First-principles data

Task: estimate the r2SCAN+U result for SrCu3Hf4O12 [Im-3].
Answer: computed least direct gap 2.32 eV and computed band gap with spin-orbit coupling 2.22 eV

Q: What does r2SCAN+rVV10 give for Ga3AlCl6 [Cmc21]?
A: The computed least direct gap is 3.42 eV.

Task: estimate the r2SCAN+rVV10 result for ZnBrCl [Cmc21].
Answer: computed least direct gap 4.13 eV

Q: What does HSE06 hybrid DFT give for Pr3Au3Sb4 [I-43d] (remark: 4f levels left out)?
A: The computed least direct gap is 1.03 eV, the computed band gap with spin-orbit coupling is 0.72 eV and the computed least direct gap with spin-orbit coupling is 0.91 eV.

Q: What does HSE06 hybrid DFT give for ordered Rb0.5Na3.5CoO3 [C2/m]?
A: The computed least direct gap is 2.66 eV.

Q: What does HSE06 hybrid DFT give for KGdP2O7·2H2O [P21/c]?
A: The computed least direct gap is 6.83 eV.

Q: What does HSE06 hybrid DFT give for C12H8CuIN2 [P-1]?
A: The computed least direct gap is 2.05 eV, the computed band gap with spin-orbit coupling is 1.94 eV and the computed least direct gap with spin-orbit coupling is 1.99 eV.

Task: estimate the HSE06 hybrid DFT result for ScAlTeO6 [P-31c].
Answer: computed least direct gap 5.40 eV, computed band gap with spin-orbit coupling 5.30 eV and computed least direct gap with spin-orbit coupling 5.41 eV

Q: What does HSE06 hybrid DFT give for BaGaB4O8(OH)·H2O [C2/c]?
A: The computed least direct gap is 7.05 eV and the computed band gap with spin-orbit coupling is 7.03 eV.

Q: What does HSE06 hybrid DFT give for C4H4BaO6 [P21/c]?
A: The computed least direct gap is 6.39 eV and the computed band gap with spin-orbit coupling is 6.36 eV.

Q: What does HSE06 hybrid DFT give for Rb2ZrSi2O7 [P21/m]?
A: The computed least direct gap is 6.28 eV and the computed band gap with spin-orbit coupling is 6.27 eV.

Q: What does GW (G0W0 from r2SCAN) give for AgAlTe2 [I-42d]?
A: The computed least direct gap is 2.31 eV, the quasiparticle weight at valence top is 0.78, the quasiparticle weight at conduction bottom is 0.80, the computed band gap with spin-orbit coupling is 2.16 eV and the computed least direct gap with spin-orbit coupling is 2.16 eV.
Experiment gives AgAlTe2 (I-42d) a band gap of 2.35 eV and a band gap of 2.35 eV (chalcopyrite).

Q: What does HSE06 hybrid DFT give for KThP3O10 [P212121]?
A: The computed least direct gap is 7.23 eV, the computed band gap with spin-orbit coupling is 7.23 eV and the computed least direct gap with spin-orbit coupling is 7.23 eV.

Task: estimate the HSE06 hybrid DFT result for Ca2MnNbO6 [P21/m].
Answer: computed least direct gap 2.39 eV

Task: estimate the r2SCAN+U result for V4O5F7 [P1].
Answer: computed least direct gap 1.13 eV

Q: What does HSE06 hybrid DFT give for RaMg2Bi2 [P-3m1]?
A: The computed least direct gap is 0.85 eV, the computed band gap with spin-orbit coupling is 0.20 eV and the computed least direct gap with spin-orbit coupling is 0.20 eV.